Calculated properties

* CsO₈W₂Y [#164]: DFT-r2SCAN (remark: without LO-TO splitting) highest Γ-point phonon frequency 1003 1/cm
* Al₅PtRu₄ [#123], on the lattice of Co4PtAl5: DFT-r2SCAN (remark: without LO-TO splitting) highest Γ-point phonon frequency 420 1/cm
* naquite (iron monosilicide), +1% biaxial strain in the (001) plane: DFT-r2SCAN (remark: without LO-TO splitting) highest Γ-point phonon frequency 481 1/cm; vs measured: unstrained FeSi (cubic B20, P213): highest zone-centre phonon 436 cm⁻¹ (Raman scattering)
* Cd₃PbSSe₃ [#25]: PET-OMat-S (machine-learned potential) (remark: without LO-TO splitting) highest Γ-point phonon frequency 237 1/cm